First-principles data

Compound  Symmetry  Case  Method  Remark  Result  experiment
Mg1 Pb3 Sn2 Te6  C2/m, #12  pressure: 4 GPa  PBE0  doubtful: the k-mesh, or the interpolation on it, may be too coarse  computed minimum vertical band gap 1.235 eV  -
Bi1 S1 Sb1 Te2  Cm, #8  -1% [010] uniaxial strain  RS-DDH  -  computed minimum vertical band gap 0.656 eV  -
Bi1 I1 S1  C2/m, #12  -  r2SCAN+D3(BJ)  -  computed minimum vertical band gap 1.949 eV  Bi1 I1 S1 (Pnma): smallest direct gap = 1.63 eV (room-temperature photoluminescence peak)
Bi1 Nb1 O4  Cmc21, #36  +1.5% [010] uniaxial strain  HISS  -  computed minimum vertical band gap 4.521 eV; energy difference ΔE with respect to the unstrained lattice 1.083 meV atom⁻¹; applied uniaxial stress (σ > 0 for tension) 1.738 GPa  unstrained Bi1 Nb1 O4 (P-1): band gap = 3.36 eV (powder, diffuse reflectance)
Cd2 Te5 Zn3  I-4m2, #119  -  GGA-PBEsol  -  computed minimum vertical band gap 0.897 eV  Cd0.4Zn0.6Te (alloy, zinc blende, F-43m): optical gap = 1.7 eV (film, direct; thermally evaporated, annealed at 400 C in Ar, UV-VIS-NIR spectroscopy)
Al1 B2 Ga1 In1 N5  Cm, #8  biaxially strained by -2.4% in the (001) plane, cell otherwise fixed  DD-r2SCANH  -  computed minimum vertical band gap 3.931 eV  -
Al6 N5 P1  P31m, #157  +1.2% (0001) biaxial strain  HSE06 hybrid DFT  -  computed minimum vertical band gap 4.351 eV  -
CaIn2As2  R-3m  -  r2SCAN+D4  -  computed minimum vertical band gap 0.259 eV  -
Cd1 Mg1 O4 Zn2  Cmmm, #65  applied [010]–[001] shear of +1.5%  DD-RSH-CAM  doubtful: differences from other cells or methods may come from unequal k-meshes, smearings or other settings  computed minimum vertical band gap 3.573 eV  -
Pb4 S1 Se2 Te1  Cmmm, #65  -  MN12-SX  -  computed minimum vertical band gap 1.056 eV  -
MgCd5S6  Cm  -1.2% biaxial strain in the (010) plane  BEEF-vdW  -  computed minimum vertical band gap 1.426 eV  -
Ga1 In1 O7 Zn4  P63/mmc, #194  +2.4% (0001) biaxial strain  rev-vdW-DF2  -  computed minimum vertical band gap 1.040 eV  -
Cu1 La2 S5 Sb1  Ima2, #46  -  HSE06 hybrid DFT  -  computed minimum vertical band gap 2.596 eV  band gap = 2.06 eV
Bi1 S1 Sb1 Se2  P3m1, #156  -  PBE0  -  computed minimum vertical band gap 1.180 eV  -
Pb3 Se5 Te1 Zn3  P3m1, #156  -  AM05  -  computed minimum vertical band gap 1.016 eV  -
Br4 Cl2 In1 Rb1 Sn1  C2, #5  -2.4% (001) biaxial strain  TASK  -  computed minimum vertical band gap 3.332 eV  -
Cu1 Rb5 Sb2  R-3m, #166  -  CAM-B3LYP  -  computed minimum vertical band gap 3.824 eV  -
Al1 As2 B1  P-4m2, #115  +1% (001) biaxial strain  RS-DDH  -  computed minimum vertical band gap 1.270 eV  -
BaPbBO3Br  P3  +1.2% biaxial strain in the (0001) plane  HSE06 hybrid DFT  -  computed minimum vertical band gap 5.248 eV  -
C4 Si3 Ti1  Amm2, #38  -2% (001) biaxial strain  WC  -  computed minimum vertical band gap 1.525 eV  -
hexagonal Ga2S3  P61, #169  -  HSE06 hybrid DFT  -  computed minimum vertical band gap 2.936 eV  Ga2S3 (Cc): band gap = 3.2 eV
Al1 As3 Ga2  P3m1, #156  pressure: 2 GPa  MGGAC  -  computed minimum vertical band gap 2.439 eV  -
GaAl3As4  P-43m  -  HSE06 hybrid DFT  -  computed minimum vertical band gap 2.097 eV  Ga0.25Al0.75As (alloy, F-43m): smallest direct gap = 2.42 eV (300 K, Schottky barrier photoresponse)
Ce2 N2 S1  P-3m1, #164  -  DD-RSH-CAM  -  computed minimum vertical band gap 2.435 eV  -
Al3 N1 P2  P-4m2, #115  -  r2SCAN meta-GGA  -  computed minimum vertical band gap 2.271 eV  -
PbCd2Hg2Se5  I-4m2  -  HSE06 hybrid DFT  -  computed minimum vertical band gap 0.904 eV  -
S2 Se4 Te1 Zn7  Cm, #8  applied [001]–[010] shear of +1.8%  HSE12s  -  computed minimum vertical band gap 1.977 eV  -
Ga4 P3 Sb1  Amm2, #38  -  LC-ωPBE  -  computed minimum vertical band gap 5.437 eV  -
PtN2O2  R-3m  at 2 GPa  HSE06+D3  -  computed minimum vertical band gap 4.093 eV  -
Ba1 F6 Ni1  R-3m, #166  -  HSE06 hybrid DFT  -  computed minimum vertical band gap 4.211 eV  -
Au4 H4 S3 Se1  Cm, #8  -0.8% (100) biaxial strain  ωB97X  -  computed minimum vertical band gap 6.472 eV  -
cubic CaSiO3 perovskite  -  +3% (110) biaxial strain  B1WC  -  computed minimum vertical band gap 5.867 eV; energy difference ΔE with respect to the unstrained lattice 26.39 meV atom⁻¹; direction-averaged in-plane stress σip (positive for tension) 15.23 GPa  -